Calculated properties

MoPAs [Cmc21] / PET-OMAD-S (machine-learned potential) / average volume per atom 15.5 Å³ per atom
AlB3N4 [Pmm2] / LDA / average volume per atom 10.0 Å³ per atom
PtNi2 [Immm], -3% uniaxial strain along [100] / MEAM (force field) / average volume per atom 12.2 Å³ per atom
Na$_2$H$_2$BiI [Pm] / GGA-PBEsol / average volume per atom 23.4 Å³ per atom
ZrSiO$_4$ [R$\bar{3}$m] / GGA-PBEsol / average volume per atom 9.4 Å³ per atom [expt.: ZrSiO4 (I41/amd): volume = 10.90 Å³/atom (diffraction)]
AlAgTe$_2$ [P$\bar{4}$2$_1$m] / r²SCAN / average volume per atom 26.0 Å³ per atom [expt.: AlAgTe2 (I-42d): volume = 29.31 Å³/atom (diffraction)]
2H-WSe$_2$, biaxially strained by +2.4% in the (0001) plane / PET-OMAD-S+D3(BJ) (machine-learned potential) / average volume per atom 19.5 Å³ per atom [expt.: unstrained WSe2 (P63/mmc): volume = 20.26 Å³/atom (diffraction)]
NiO [Fm$\bar{3}$m], under 10 GPa / rigid-ion Morse (force field) / average volume per atom 8.8 Å³ per atom [expt.: NiO (Fm-3m) at ambient pressure: volume = 9.12 Å³/atom (diffraction)]
ordered W$_{0.5}$Mo$_{0.5}$O$_3$ [P4mm], biaxially strained by -2.4% in the (001) plane / PET-OMat-S (machine-learned potential) / average volume per atom 14.0 Å³ per atom
α-YC$_2$ / MACE-MPA-0 (machine-learned potential) / average volume per atom 14.0 Å³ per atom [expt.: volume = 13.95 Å³/atom (diffraction)]
Mg$_7$CuO$_8$ [P2/m] / GGA-PBE / average volume per atom 9.6 Å³ per atom
Ba2FeNbO6 [P4/mmm], at 7.5 GPa / SevenNet-0 (machine-learned potential) / average volume per atom 13.3 Å³ per atom
ordered Cd$_{0.5}$Zn$_{0.5}$S$_{0.5}$Se$_{0.5}$ [P3m1], [0001] axis strained uniaxially by -1.6% / LDA / average volume per atom 22.8 Å³ per atom
PbZrO$_3$ [Amm2], [100] axis strained uniaxially by -0.8% / PET-OMAD-S+D3(BJ) (machine-learned potential) / average volume per atom 14.1 Å³ per atom [expt.: unstrained PbZrO3 (Amm2): volume = 14.36 Å³/atom (diffraction)]
MnPtNi2 [Pmmm] / GGA-PBEsol (remark: not the ground state) / average volume per atom 12.1 Å³ per atom
GaBP$_2$ [P3m1] / r²SCAN / average volume per atom 15.8 Å³ per atom
t-HfO$_2$ / r²SCAN / average volume per atom 11.1 Å³ per atom [expt.: HfO2 (P21/c): volume = 11.53 Å³/atom (diffraction)]
GaAlN2 [Pmn21] / GGA-PBEsol / average volume per atom 10.9 Å³ per atom
CeOS [F-43m] / MACE-MPA-0 (machine-learned potential) / average volume per atom 18.8 Å³ per atom
Sn$_2$PtSe$_6$ [P$\bar{3}$m1] / PET-OMat-S+D3(BJ) (machine-learned potential) / average volume per atom 23.3 Å³ per atom
monoclinic BaBiO$_3$ [C2/m], biaxially strained by +3% in the (100) plane / PBE+D3(BJ) / average volume per atom 17.5 Å³ per atom [expt.: unstrained BaBiO3 (C2/m): volume = 16.35 Å³/atom (diffraction)]
BiHF$_2$ [P4/mmm] / SevenNet-l3i5 (machine-learned potential) / average volume per atom 21.6 Å³ per atom
Ta$_2$Nb$_4$C$_3$ [P$\bar{3}$m1], [1$\bar{1}$00] axis strained uniaxially by -0.75% / GGA-PBE / average volume per atom 14.0 Å³ per atom
Ti$_3$PtSi$_4$ [Pm], [001] axis strained uniaxially by -4.5% / MACE-MPA-0 (machine-learned potential) / average volume per atom 14.4 Å³ per atom
NbAlP$_2$ [P3m1], under 12 GPa / PET-OMAD-S (machine-learned potential) / average volume per atom 17.0 Å³ per atom
In$_2$BSb$_3$ [P$\bar{3}$m1], biaxially strained by +1% in the (11$\bar{2}$0) plane / GGA-PBEsol / average volume per atom 23.6 Å³ per atom
TaNb$_5$N$_6$ [Pmm2] / MACE-MPA-0 (machine-learned potential) / average volume per atom 10.9 Å³ per atom
Si7C3Ge4 [R3m], -2% biaxial strain in the (0001) plane / GGA-PBE / average volume per atom 16.0 Å³ per atom
HfZrCN [R3m], biaxially strained by -2.4% in the (10$\bar{1}$0) plane / GGA-PBEsol / average volume per atom 11.6 Å³ per atom
ZnTe [P6$_4$22], biaxially strained by +2.25% in the (0001) plane / bond-order (force field) (remark: doubtful: it relaxed to a cell whose proportions differ from the given one's by over 8%) / average volume per atom 25.2 Å³ per atom [expt.: unstrained ZnTe (F-43m): volume = 28.08 Å³/atom (diffraction)]
ordered NiGe$_{0.5}$Si$_{0.5}$ [Pmn2$_1$], [010] axis strained uniaxially by -1% / GGA-PBEsol / average volume per atom 12.4 Å³ per atom
YSc$_4$N$_5$ [C2/m] / GGA-PBEsol / average volume per atom 11.8 Å³ per atom